{"formula": "rock-salt BaS", "case": "-0.8% isotropic strain within the (110) plane", "xc": "vdW-DF-cx", "average volume per atom [A^3/atom]": 32, "observed": "unstrained BaS (Fm-3m): volume = 32.58 Å³/atom (diffraction)"}
{"formula": "scheelite-type ZrGeO₄", "xc": "DFT (PBE)", "calculated bandgap energy [eV]": 3.8}
{"formula": "ZnAl", "sg": "Fd-3m", "xc": "DFT (PBEsol)", "average band velocity magnitude at E_F [10⁵ m/s]": 13.36}
{"formula": "rock-salt LaSe", "xc": "DFT (PBE)", "average volume per atom [A^3/atom]": 28, "observed": "volume = 27.65 Å³/atom (diffraction)"}
{"formula": "half-Heusler ScNiSb", "sg": "F4̄3m", "xc": "DFT (PBEsol)", "ν_H": 0.239, "longitudinal acoustic velocity (polycrystalline average) [km s⁻¹]": 5.576, "polycrystalline transverse sound velocity [km s⁻¹]": 3.267, "Debye temperature derived from elastic moduli [K]": 408.9}
{"formula": "shandite Rh₃Sn₂S₂", "sg": "R3̄m", "xc": "DFT (PBE)", "heat of formation [eV/atom]": -0.5}
{"formula": "TiIn3N4", "sg": "Pm-3m", "xc": "DFT (LDA)", "magnetic moment per atom [μ_B/atom]": 0.1}
{"formula": "C54 TiSi₂", "sg": "Fddd", "case": "-1% isotropic strain within the (001) plane", "xc": "BLYP", "average volume per atom [A^3/atom]": 15, "observed": "unstrained TiSi2 (Fddd): volume = 14.14 Å³/atom (diffraction)"}
{"formula": "NiCu₃", "sg": "P6̄m2", "xc": "DFT (PBEsol)", "basal-plane ρ_e-ph at 300 K [μΩ-cm]": 2.927, "e-ph resistivity at 300 K (I ∥ c) [μΩ-cm]": 3.986, "conduction-electron mean free path at 300 K [nm]": 26.76, "observed": "Cu0.75Ni0.25 (alloy, Fm-3m): resistivity = 30.6 μΩ cm (polycrystal, 293 K, annealed, nominal composition)"}
{"formula": "β-Sn", "sg": "I4₁/amd", "xc": "DFT (PBEsol)", "softest optical mode frequency at q = 0 (negative if unstable) [cm-1]": 42.15}
{"formula": "ordered CdTe₀.₅S₀.₅", "sg": "Cm", "xc": "DFT (PBE)", "electron band mass [m₀]": 0.07}
{"formula": "anti-CdI2-type Ta₂C", "xc": "DFT (r2SCAN)", "basal-plane ρ_e-ph at 300 K [μΩ-cm]": 15.40, "e-ph resistivity at 300 K (I ∥ c) [μΩ-cm]": 12.15, "λ": 0.197, "conduction-electron mean free path at 300 K [nm]": 17.57, "observed": "resistivity = 49 μΩ cm (293 K)"}
{"formula": "cubic InP", "sg": "F4̄3m", "case": "-1.5% strain applied along the [111] axis", "xc": "DFT (PBEsol)", "calculated bandgap energy [eV]": 0.5, "observed": "unstrained InP (zinc blende, F-43m): band gap = 1.34 eV (300 K)"}
{"formula": "B2 RbI", "xc": "DFT (r2SCAN)", "mass density [g cm⁻³]": 4.048, "average nearest-neighbor distance ⟨d_NN⟩ [angstrom]": 3.839, "cell parameter a [angstrom]": 4.433, "average distance from the Rb site to its 8 nearest neighbors [angstrom]": 3.839, "observed": "RbI (cubic, Fm-3m): density = 3.55 g/cm³ (298 K)"}
{"formula": "PtTe", "sg": "P6₃/mmc", "xc": "DFT (r2SCAN)", "average volume per atom [A^3/atom]": 22, "observed": "volume = 19.93 Å³/atom (diffraction)"}
{"formula": "HfNiSi", "sg": "F4̄3m", "case": "under 8 GPa", "xc": "PET-OMat-S (machine-learned potential)", "average volume per atom [A^3/atom]": 15}
{"formula": "AuCuIn", "sg": "F4̄3m", "xc": "DFT (r2SCAN)", "average volume per atom [A^3/atom]": 20}
{"formula": "δ-TiH2", "sg": "Fm-3m", "case": "at 3 GPa", "xc": "DFT (PBE)", "average DOS within approximately ±0.2 eV of the Fermi level [states/eV per atom]": 0.573, "average band velocity magnitude at E_F [10⁵ m/s]": 1.920}
{"formula": "CuScO2", "sg": "R-3m", "case": "on the lattice of NaScO2", "xc": "hybrid DFT (HSE06)", "calculated minimum direct band gap [eV]": 3.202, "observed": "unstrained CuScO2 (3-layer polytype, R-3m): optical gap = 3.88 eV (powder, UV-vis absorption spectra)"}
{"formula": "Sr₂PbO₃", "sg": "Immm", "xc": "r2SCAN+rVV10", "remark": "doubtful: it includes the strain energy of another functional's geometry", "heat of formation [eV/atom]": -2.2}
{"formula": "β-cristobalite SiO2", "sg": "I-42d", "xc": "DFT (PBEsol)", "remark": "doubtful", "orientationally averaged effective hole mass (harmonic average) [m₀]": 3.131}
{"formula": "RhCuAl₂", "sg": "P4/mmm", "xc": "DFT (PBEsol)", "direction-averaged ρλ [10⁻¹⁶ Ω m²]": 11.51, "basal-plane ρλ [10⁻¹⁶ Ω m²]": 15.37, "product of resistivity and electron mean free path along the c direction [10⁻¹⁶ Ω m²]": 7.655, "ν_H": 0.309, "longitudinal acoustic velocity (polycrystalline average) [km s⁻¹]": 6.132, "polycrystalline transverse sound velocity [km s⁻¹]": 3.220}
{"formula": "ZrSiC₂", "sg": "R3m", "xc": "SCAN", "remark": "doubtful: it includes the strain energy of another functional's geometry", "heat of formation [eV/atom]": -0.1}
{"formula": "LiHg", "sg": "Pm3̄m", "case": "at the lattice parameters of LiPb", "xc": "DFT (PBE)", "average DOS within approximately ±0.2 eV of the Fermi level [states/eV per atom]": 0.382, "average band velocity magnitude at E_F [10⁵ m/s]": 10.38}